In experiments on MgGeN2 (Pna21), the band gap is 4.28 eV (film, optical transmittance). HSE06@PBE predicts that magnesium germanium nitride in R-3m (uniaxially strained by +1% along [11-20]) has a calculated bandgap energy of 3.51 eV.
PET-OMat-S (machine-learned potential) predicts that Nb3Si5As in C2 (on the lattice of Nb3Ge5As) (remark: without LO-TO splitting) has a highest-frequency Γ mode without LO–TO splitting of 331 cm-1.